According to PET-MAD-S 1.6 (machine-learned potential), Mg$_{3}$O$_{4}$Zn (Pm$\bar{3}$m) (ε_[111] = +1.2%, uniaxial) has an average volume per atom of 9.5 Å^3/atom.
According to DFT-PBEsol, InN$_{3}$ScY (Imm2) (remark: doubtful) has a direction-averaged hole mass m$_{h}$ (harmonic mean) of 0.612 m_0.
According to DFT-r2SCAN, a freestanding sheet of MoReS$_{8}$V$_{2}$ has a vacuum work function of 5.90 eV.
At the MACE-MPA-0 (machine-learned potential) level, Br$_{4}$Cl$_{2}$Cs$_{2}$Sn (I4/mmm) shows a C$_{44}$ of 5.90 GPa, a Poisson's ratio (Voigt–Reuss–Hill average) of 0.228, a polycrystalline P-wave velocity of 2.120 km/s, a transverse wave speed c$_{T}$ in a polycrystalline solid of 1.259 km/s and an elastic Debye temperature θ$_{D}$ of 123.3 K.
According to DFT-r2SCAN, Ca2TiRuO6 (P4/mmm) has a density of states within about 0.2 eV of the Fermi energy of 0.127 states/eV per atom and a near-E$_{F}$ spin polarization of -90.54 %.
According to HSEsol, CdCu$_{2}$O$_{4}$Sn (C2/m) (biaxial ε$_{∥}$ = -0.75%, (001) plane) has a computed minimum direct energy gap of 1.826 eV.
At the DFT-PBE level, SSeSn$_{2}$ (Pmm2) (biaxial ε$_{∥}$ = -2%, (001) plane) shows an a of 4.109 Å, a b-axis lattice constant of 5.842 Å, a unit cell dimension c of 4.370 Å, a ρ$_{calc}$ of 5.516 g/cc, a mean NN distance of 2.835 Å and a minimum distance from Sn to its nearest neighbors of 2.763 Å.
According to DFT (LDA), a freestanding sheet of In$_{2}$SSe (uniaxially strained in-plane by +1%, normal to a shortest lattice vector) has an ionization potential (IP) of 6.33 eV.
At the RPBE level, TaTiSi2 (Cmmm) shows an average volume per atom of 15.7 Å^3/atom.
According to LDA+SOC, Sn3GePb3 (Cm) has a computed energy band gap of 0.00 eV.
According to MACE-MPA-0 (machine-learned potential), BNb$_{2}$O (R$\bar{3}$m) has a ΔE$_{f}$ of -1.16 eV atom⁻¹.
According to RPBE, barium aluminum tantalate (Fm$\bar{3}$m) (initialized in the R$\bar{3}$ phase) has a computed minimum direct energy gap of 3.539 eV.
At the PET-OMAD-S (machine-learned potential) level, a freestanding sheet of platinum disulfide shows a lowest q = 0 optical phonon frequency ν$_{opt}$ (minus sign if imaginary) of 299.7 cm^-1.
At the DFT-r2SCAN level, Co$_{3}$Rh (R$\bar{3}$m) shows a net magnetization of 1.61 μB/atom.
According to revTPSS, AsGeMgP (R3m) has a computed energy band gap of 0.00 eV.
According to PBE+D3, BaGaLiP$_{2}$ (I$\bar{4}$m2) has an average electron effective mass of 0.32 m_0.
At the DFT-PBEsol level, wurtzite MgO (P63mc) (+1.5% shear strain between [11-20] and [1-100]) (remark: without LO-TO splitting) shows a maximum zone-center phonon frequency (no LO-TO splitting) of 528 cm^-1. In the lab, unstrained MgO (rocksalt, Fm-3m) shows a highest zone-centre phonon of 396.5 cm⁻¹ (single crystal, 295 K, infrared reflectance).
According to PET-OMat-S+D3(BJ) (machine-learned potential), AsIn$_{4}$P$_{3}$ (Amm2) (sheared by +4.5% between the [100] and [001] axes) has a strain energy of 6.740 meV atom⁻¹ and a shear stress component of 1.813 GPa.
At the PET-OMat-S (machine-learned potential) level, GeO$_{4}$Ti (F$\bar{4}$3m) (biaxial ε$_{∥}$ = -3%, (001) plane) shows a strain energy of 9.141 meV atom⁻¹ and an average in-plane stress (tensile positive) of -2.101 GPa.
At the DFT-PBEsol level, Ge$_{2}$PdPt$_{5}$Si (Amm2) (ε_[010] = +3%, uniaxial) shows an average volume per atom of 14.9 Å^3/atom.
At the LDA (VWN) level, indium (Cmme) (external pressure of 1 GPa) shows a density of states within about 0.4 eV of the Fermi energy of 0.470 states/eV per atom.
At the DFT-PBE level, B$_{4}$Fe$_{2}$MnNi (Pm) shows a net magnetization of 0.42 μB/atom.
At the DFT-PBEsol level, O$_{6}$Sr$_{2}$TiZr (Fm$\bar{3}$m) (in the unit cell of Ba$_{2}$ZrTiO$_{6}$) shows a mean NN distance of 2.170 Å and an average Sr-site bond length (12 nearest neighbors) of 2.881 Å.
According to PET-OMat-S (machine-learned potential), VAu4 (I4/m) (remark: not the ground state) has an average volume per atom of 17.1 Å^3/atom.